Simulation summary

With HSE06, we obtain for Ga3BP4 [R3m] (remark: doubtful: it includes the strain energy of another functional's geometry) an E_form of -0.31 eV per atom. Calculations on SrCd3In6O12Te [R3m] with TM yield an E_form of -1.36 eV per atom. Calculations on PdAuSn [F-43m] with PBEsol yield an E_form of -0.13 eV per atom. Calculations on Ti₃Ge₅As [C2] with PET-MAD-S 1.6 (machine-learned potential) yield an E_form of -0.43 eV per atom. With LDA, we obtain for Hf3Al4B2 [R32] an E_form of -0.25 eV per atom. Calculations on CdLa₂PbO₆ [R3] with LAK (remark: doubtful: it includes the strain energy of another functional's geometry) yield an E_form of -2.52 eV per atom. With r2SCAN, we obtain for K₂AgRhH₆ [P3̄m1] an E_form of -0.30 eV per atom. Calculations on Sn3C [P63mc] with HSE06 yield an E_form of 0.63 eV per atom. Calculations on Hf4N4SO [Cmmm] with r2SCAN yield an E_form of -2.05 eV per atom. Calculations on Au₂Ni₂AsP [P4mm] with r2SCAN yield an E_form of -0.02 eV per atom. Calculations on In₅PAs₃Sb [R3m] with PET-OMat-S+D3(BJ) (machine-learned potential) yield an E_form of -0.12 eV per atom. With HSE06, we obtain for CaPt5Bi6 [R32] an E_form of -0.23 eV per atom. With r2SCAN+rVV10, we obtain for Mg₃Zr [Cmmm] (remark: doubtful: it includes the strain energy of another functional's geometry) an E_form of 0.07 eV per atom. Calculations on HfZrCu [P4/mmm] with LDA yield an E_form of -0.15 eV per atom. Calculations on Cu₂ZnSnSe₂S₂ [Cmm2] with mBEEF (remark: doubtful: it includes the strain energy of another functional's geometry) yield an E_form of -0.43 eV per atom. Calculations on Ti₂InGa [P4/mmm] with optB86b-vdW yield an E_form of -0.35 eV per atom. Calculations on Ba2ScSnO6 [Fm-3m] with LDA yield an E_form of -2.90 eV per atom. Calculations on Ti6PtSn2 [P-62m] with MACE-MPA-0 (machine-learned potential) yield an E_form of -0.43 eV per atom. With r2SCAN, we obtain for Zr₃Mg₂ [R3̄m] an E_form of 0.12 eV per atom. Calculations on HfZr₃CN₂ [Imm2] with r2SCAN+SOC yield an E_form of -1.43 eV per atom. Calculations on β-diniobium nitride with HSE06 (remark: doubtful: it includes the strain energy of another functional's geometry) yield an E_form of -1.06 eV per atom. In the lab, it shows a formation enthalpy of -0.8832 eV/atom (298.15 K, combustion bomb calorimetry). Calculations on HfMo3C4 [Cmmm] with HSE06 yield an E_form of -0.14 eV per atom. With PET-MAD-S 1.6+D3(BJ) (machine-learned potential), we obtain for CsSiSe₃ [P1̄] an E_form of -0.87 eV per atom. Calculations on Hf₂InN [R3m] with LDA (remark: doubtful: it includes the strain energy of another functional's geometry) yield an E_form of -1.27 eV per atom.